HSE06@PBE run on Ge3Hf2SnO9 in P3m1 finished: calculated electronic band gap = 4.08 eV
HSE06 run on In3PSb2 in P3m1 finished: calculated electronic band gap = 0.00 eV
PBE run on PbCdS2 (lead cadmium sulfide) in P3m1 finished: calculated electronic band gap = 1.07 eV
WC run on Ge2SiN4 in I-42d finished: calculated electronic band gap = 2.34 eV
PBEsol run on AgInCuSn intermetallic in Pm, -1% [001] uniaxial strain finished: calculated electronic band gap = 0.00 eV
PBE0+D3(BJ) run on LuScAl2O6 (lutetium scandium aluminum oxide) in P2_1/c finished: calculated electronic band gap = 5.57 eV
HSE03 run on tin monocarbide in P6_3mc, +1.5% [1-100] uniaxial strain finished: calculated electronic band gap = 1.49 eV
PBE+U run on titanium(IV) oxide in Pca2_1, cell parameters taken from ZrO2 finished: calculated electronic band gap = 2.40 eV [expt.: unstrained TiO2 (anatase, I41/amd): band gap 3.3 eV (298 K, stated as direct)]
PBEsol run on Zr3N (zirconium nitride) in R-3c, biaxially strained by -1.5% in the (0001) plane finished: calculated electronic band gap = 0.00 eV
SCAN run on Ti3PtSi4 (titanium platinum silicide) in Pm finished: calculated electronic band gap = 0.00 eV
GW (G₀W₀@PBE) run on cubic barium metatitanate in Pm-3m, under 1.5 GPa finished: calculated electronic band gap = 3.03 eV [expt.: BaTiO3 (Pm-3m) at ambient pressure: band gap 3.41 eV (thermal gap from high-temperature equilibrium conductivity (above 600 C), conductivity minimum vs PO2)]
GW (G₀W₀@PBE) run on cubic barium zirconium oxide in Pm-3m, biaxially strained by +2.4% in the (110) plane finished: calculated electronic band gap = 4.20 eV [expt.: unstrained BaZrO3 (perovskite, Pm-3m): band gap 5.0 eV (powder, optical spectroscopy)]
PBE run on aluminium nitride, biaxially strained by -0.75% in the (0001) plane finished: calculated electronic band gap = 4.21 eV [expt.: unstrained AlN (P63mc): band gap 5.9 eV]
SCAN run on MgNiFe4O8 (magnesium nickel iron oxide) in R3m, under 3 GPa finished: calculated electronic band gap = 0.69 eV [expt.: MgNiFe4O8 (alloy, Fd-3m): band gap 1.92 eV (nanostructure, UV-visible spectroscopy)]
PBEsol run on Mg2Cu in P6222, +2% uniaxial strain along [1-100] finished: calculated electronic band gap = 0.00 eV [expt.: unstrained Mg2Cu (Fddd): band gap 0 eV (metallic, no gap)]
r2SCAN run on AlB5N3P3 in Cm, -1.6% biaxial strain in the (001) plane finished: calculated electronic band gap = 0.46 eV